With r²SCAN, we obtain for hexagonal BaZnOTe (P6₃mc) a mass density of 5.55 g/cm³, an energy above the convex hull of competing phases of 36 meV/atom and a cohesive energy of the solid of 4.00 eV atom⁻¹.
With r²SCAN+rVV10, we obtain for Gd2WO6 (P212121) a formation energy from the elements of -3.29 eV atom⁻¹. In experiments on Gd2WO6 (C2/c), the formation enthalpy is -2824 kJ/mol.
With r²SCAN+rVV10, we obtain for rhombohedral Eu₇Er₈NbTe₁₆ (R3̄m) a compression modulus of 57 GPa.
With r²SCAN, we obtain for tetragonal Nb₅GaSi₂ (I4/mcm) a compression modulus of 194 GPa.
Calculations on monoclinic Ba₅SrO₆ (C2/m) with r²SCAN yield a mass density of 5.84 g/cm³, an energy above the convex hull of competing phases of 13 meV/atom and a cohesive energy of the solid of 5.19 eV atom⁻¹.
With r²SCAN+U+rVV10, we obtain for the (110) surface of Ba2VO4 (P21/c) a surface energy of 0.86 J/m2.
Calculations on neutral V_O in monoclinic Hg₂W₂O₇ (P2/c) with r²SCAN yield a change in net spin moment caused by a single vacancy of 0.00 μ_B.
Calculations on the (10-11) surface of Cs3Hg2MnCl9 (R-3m) with r²SCAN+rVV10 (remark: edges about 0.5 eV deeper on a face of like energy) yield an electron affinity at the semilocal level of 4.41 eV and an ionization potential (semilocal DFT) of 5.45 eV.
Calculations on MgIn2S4 (P4122) with HSE06 yield a computed band gap Eg of 2.11 eV.
With r²SCAN, we obtain for orthorhombic-I hafnium oxide (Pbca) an ion-clamped dielectric constant (r²SCAN) of 4.73. Experimentally, HfO2 (phase not stated) has an electronic permittivity of 4 (refractive index squared).
Calculations on rhombohedral Li₄Pd₃Ga (R3̄m) with r²SCAN yield a compression modulus of 82 GPa.
With r²SCAN, we obtain for B2 nickel monosilicide (Pm3̄m) a volume of 11.0 A^3/atom. When NiSi (Pnma) is measured, the volume is 12.15 Å³/atom (diffraction).